formula & symmetry & case & functional & result & observed \\
\hline
triclinic C12H10Cl2ZnN2O4 & P-1 & uniaxial [100] strain of +3% & HSE06+D3 & volume 11 Å3/atom & - \\
C2N2 & Pbca & +1% biaxial strain in the (001) plane & G0W0+BSE & lowest direct exciton binding energy 4.048 eV; photon energy of the first optically allowed exciton resonance 6.490 eV; index of refraction at 589 nm (excitons included) 1.521 & C2N2 (Pbca): refractive index 1.462 (film, at 670 nm, 100 K, two-laser interferometry) \\